DFT results

DFT (PBEsol) run on SrTiO3 (Imma), on the lattice of SrSnO3 (remark: without LO-TO splitting) finished: top optical phonon = 687 cm-1; vs observed: unstrained SrTiO3 (cubic perovskite, Pm-3m): highest zone-centre phonon = 546.1 cm⁻¹ (single crystal, 300 K, FTIR reflectivity)
PET-OMat-S (machine-learned potential) run on InY₄AlN₆ (P3m1) (remark: without LO-TO splitting) finished: top optical phonon = 724 cm-1
MACE-MPA-0 (machine-learned potential) run on SrCaNb₂O₆ (P4/mmm) (remark: without LO-TO splitting) finished: top optical phonon = 619 cm-1
DFT (PBEsol) run on fluorite-type LuH2 (Fm-3m), -2% biaxial strain in the (001) plane (remark: without LO-TO splitting) finished: top optical phonon = 1231 cm-1; vs observed: unstrained LuH2 (Fm-3m): highest zone-centre phonon = 1200 cm⁻¹ (powder, Raman spectroscopy)
MACE-MPA-0 (machine-learned potential) run on ZnSc₂SiO₆ (I4/m) (remark: without LO-TO splitting) finished: top optical phonon = 892 cm-1
PET-OMat-S (machine-learned potential) run on Co₅PtNi₄ (P3m1) (remark: without LO-TO splitting) finished: top optical phonon = 289 cm-1
MACE-MPA-0+D3(BJ) (machine-learned potential) run on Ga₆P₄SbAs (Cm) (remark: without LO-TO splitting) finished: top optical phonon = 370 cm-1
DFT (PBEsol) run on Pb₂ZrGeO₆ (Amm2), -2.4% equibiaxial strain in (100) (remark: without LO-TO splitting) finished: top optical phonon = 723 cm-1
DFT (PBEsol) run on tetragonal hafnium(IV) oxide, +4.5% equibiaxial strain in (001) (remark: without LO-TO splitting) finished: top optical phonon = 635 cm-1; vs observed: unstrained HfO2 (monoclinic, P21/c): highest zone-centre phonon = 774 cm⁻¹ (highest Raman-active mode, Raman spectroscopy)
DFT (PBE) run on TaNb₃As₂P₂ (Cm), -2.4% [010] uniaxial strain (remark: without LO-TO splitting) finished: top optical phonon = 384 cm-1
PET-MAD-S 1.6 (machine-learned potential) run on V₆CN₅ (P2/m) (remark: without LO-TO splitting) finished: top optical phonon = 722 cm-1
PET-OMAD-S (machine-learned potential) run on Li2CrO4 (Cmcm) (remark: without LO-TO splitting) finished: top optical phonon = 953 cm-1
MACE-MPA-0 (machine-learned potential) run on divanadium pentoxide (Cmmm) (remark: without LO-TO splitting) finished: top optical phonon = 623 cm-1; vs observed: V2O5 (Pmmn): highest zone-centre phonon = 992 cm⁻¹ (Raman spectroscopy)
MACE-MPA-0 (machine-learned potential) run on Sr₄Bi₂PN (Amm2) (remark: without LO-TO splitting) finished: top optical phonon = 344 cm-1
PBE+D3(BJ) run on AgRu₃ (Pm-3m) (remark: without LO-TO splitting) finished: top optical phonon = 229 cm-1
SevenNet-l3i5 (machine-learned potential) run on InTe (I4/mcm), +3% biaxial strain in the (001) plane, other dimensions held (remark: without LO-TO splitting) finished: top optical phonon = 162 cm-1
Tersoff (force field) run on Ge₃Si₅ (Cm) (remark: without LO-TO splitting) finished: top optical phonon = 512 cm-1
PET-OMAD-S (machine-learned potential) run on ZnSiN2 (P3m1), +1.6% uniaxial strain along [1-100], other dimensions held (remark: without LO-TO splitting) finished: top optical phonon = 993 cm-1
DFT-LDA run on MgZn₂S₃ (P3m1) (remark: without LO-TO splitting) finished: top optical phonon = 390 cm-1
r2SCAN meta-GGA run on CaMgGeSe₃ (P-6) (remark: without LO-TO splitting) finished: top optical phonon = 214 cm-1
DFT (PBEsol) run on hcp Co (P63/mmc), +2.4% biaxial strain in the (0001) plane (remark: without LO-TO splitting) finished: top optical phonon = 267 cm-1
PET-MAD-S 1.6 (machine-learned potential) run on Hf₄TiC₂N₃ (R3m) (remark: without LO-TO splitting) finished: top optical phonon = 661 cm-1
GFN1-xTB (tight binding) run on 3R-moly disulfide (R3m), +1.5% biaxial strain parallel to (0001), zero out-of-plane strain (remark: doubtful: it relaxed to a cell whose proportions differ from the given one's by over 8%; without LO-TO splitting) finished: top optical phonon = 393 cm-1; vs observed: unstrained MoS2 (P63/mmc): highest zone-centre phonon = 470 cm⁻¹ (300 K, infrared reflectivity)
DFT (PBEsol) run on wurtzite MgS (P63mc), +0.8% biaxial strain in the (0001) plane (remark: without LO-TO splitting) finished: top optical phonon = 335 cm-1; vs observed: unstrained MgS (Fm-3m): highest zone-centre phonon = 240 cm⁻¹ (infrared spectroscopy)
SevenNet-l3i5 (machine-learned potential) run on lanthanum lutetium oxide (P3m1) (remark: without LO-TO splitting) finished: top optical phonon = 508 cm-1
DFT (PBEsol) run on polar orthorhombic zirconium(IV) oxide (remark: without LO-TO splitting) finished: top optical phonon = 712 cm-1; vs observed: ZrO2 (monoclinic, P21/c): highest zone-centre phonon = 757 cm⁻¹ (highest Raman-active mode, Raman spectroscopy)
MACE-MPA-0 (machine-learned potential) run on TaCuAl (Cmmm) (remark: without LO-TO splitting) finished: top optical phonon = 314 cm-1
r2SCAN+rVV10 run on 1T-niobium(IV) sulfide (remark: without LO-TO splitting) finished: top optical phonon = 400 cm-1; vs observed: NbS2 (3-layer polytype, R3m): highest zone-centre phonon = 450 cm⁻¹ (Raman spectroscopy)
r2SCAN meta-GGA run on rock-salt VC (Fm-3m) (remark: without LO-TO splitting) finished: top optical phonon = 535 cm-1
DFT (PBEsol) run on Na₃CaBiSe₄ (P-43m) (remark: without LO-TO splitting) finished: top optical phonon = 255 cm-1
DFT-LDA run on BiSbTe3, sheet, +3% biaxial strain in its plane (remark: without LO-TO splitting) finished: top optical phonon = 160 cm-1
RPBE run on löllingite-type ruthenium diarsenide (remark: without LO-TO splitting) finished: top optical phonon = 287 cm-1